Computed values

barium molybdenum phosphide (BaMo2P2) in I4/mmm, no. 139 by r2SCAN -> mass density 6.20 g/cc, decomposition energy ΔEd (compound minus competing phases) 20 meV atom⁻¹, energy of cohesion 4.79 eV per atom, DOS(EF) 0.50 per eV per atom
LaNi5 in F-43m by r2SCAN -> net spin moment 0.42 μ_B/atom
Hg2OCl in C2/c by HSE06 -> calculated E_gap 2.79 eV
ZrPtSi in Pnma, compare: mixture by LDA -> V_LDA 15.76 Å^3/atom, energy of formation ΔEf (DFT-LDA) -1.245 eV per atom; vs experiment: volume = 16.17 Å³/atom (295 K, diffraction)
MnFeCl4 in P21212 by r2SCAN+U -> calculated E_gap 3.19 eV
mercury rhodium sulfide (Hg3Rh2S6) in C2/m, no. 12 by r2SCAN+rVV10 -> mass density 7.17 g/cc, decomposition energy ΔEd (compound minus competing phases) 133 meV atom⁻¹, energy of cohesion 3.23 eV per atom
spinel MnCr2S4 by HSE06 -> calculated E_gap 1.95 eV
intermetallic Zr5Pb3 in P6_3/mcm, no. 193 by r2SCAN -> mass density 9.47 g/cc, decomposition energy ΔEd (compound minus competing phases) -29 meV atom⁻¹, energy of cohesion 4.98 eV per atom, DOS(EF) 0.56 per eV per atom
B8Se12S3I6 in P2_1/m, no. 11 by r2SCAN -> mass density 3.50 g/cc, decomposition energy ΔEd (compound minus competing phases) 42 meV atom⁻¹, energy of cohesion 3.49 eV per atom
sodium selenide (NaSe) in P-62m, no. 189 by HSE06 -> net spin moment 0.00 μ_B/atom
Cs3NiO2(O2)2 in P-1, no. 2 by r2SCAN+U -> mass density 4.07 g/cc
cesium chromium fluoride (CsCr2F7) in Cmcm, no. 63 by r2SCAN+rVV10 -> cell volume per atom 15.4 Å^3/atom
magnesium cadmium fluoride (Mg2CdF6) in R-3, no. 148 by r2SCAN+rVV10 -> net spin moment 0.00 μ_B/atom
palladium gallium telluride (PdGa2Te4) in I4/m, no. 87, without spin polarization by r2SCAN -> mass density 5.93 g/cc, energy of cohesion 3.07 eV per atom
potassium gold chloride (K5Au4Cl) in R-3m, no. 166 by r2SCAN -> cell volume per atom 29.8 Å^3/atom
IrZnGe in Pnma by r2SCAN -> cell volume per atom 14.7 Å^3/atom
mercury oxide (HgO) in I4_1/acd, no. 142 by r2SCAN+rVV10 -> net spin moment 0.00 μ_B/atom
β-BaZn2As2, start: HSE06 by G0W0@HSE06 -> minimum direct G0W0 band gap (HSE06 starting point) 1.04 eV, smallest vertical gap relative to the band gap Eg, both from HSE06-based G₀W₀ 0.44 eV
β-SrCN2, start: HSE06 by G0W0@HSE06 -> minimum direct G0W0 band gap (HSE06 starting point) 6.86 eV, smallest vertical gap relative to the band gap Eg, both from HSE06-based G₀W₀ 0.98 eV
EuTh(BO3)2 in R-3 by r2SCAN (remark: the magnetic order is undecided) -> net spin moment 0.70 μ_B/atom
Li3AgS2 in I-42d by r2SCANh -> calculated E_gap 3.14 eV
Mn3ScCr2O9 in P63cm by r2SCAN, by a search for non-collinear orders -> total magnetic moment allowing for noncollinear order 0.00 μB per formula unit
GaSiSe in R-3m, no. 166 by r2SCAN+rVV10 -> heat of formation -0.43 eV per atom
tetragonal perovskite SrHfO3 by G0W0@r2SCAN -> smallest direct energy gap from single-shot GW with r²SCAN orbitals and eigenvalues 6.45 eV, Eg,dir − Eg (G0W0 on r2SCAN) 0.08 eV; vs experiment: SrHfO3 (Pnma): band gap = 6.1 eV (film, spectroscopic ellipsometry)